First-principles data

compound  space group  method  result  experiment
Ba₂RhNbO₆  #225  r2SCAN meta-GGA  crystal density 7.079 g/cc; average nearest-neighbour interatomic distance 2.173 Å; a-axis length 8.100 Å; mean distance between the niobium site and the 6 closest atoms 1.992 Å  -
Ti5S4  I4/m  r2SCAN meta-GGA  crystal density 4.122 g/cc; average nearest-neighbour interatomic distance 2.473 Å; a-axis length 9.382 Å; lattice parameter c 3.365 Å; d_avg (Ti site to first-shell neighbours) 2.608 Å  -
CuAu-ordered CuInS2  P-4m2  r2SCAN meta-GGA  crystal density 4.745 g/cc; average nearest-neighbour interatomic distance 2.357 Å; a-axis length 3.932 Å; lattice parameter c 5.489 Å; mean distance between the indium site and the 4 closest atoms 2.488 Å  a = 3.932, c = 5.498 Å (single crystal, single-crystal X-ray diffraction); CuInS2 (chalcopyrite, I-42d): density 4.71 g/cm³
Ti₂VMoC₄  #10  r2SCAN meta-GGA  crystal density 6.134 g/cc; average nearest-neighbour interatomic distance 2.129 Å; a-axis length 5.232 Å; b lattice parameter 3.022 Å; lattice parameter c 5.271 Å; conventional unit cell angle β 109.3 degrees  -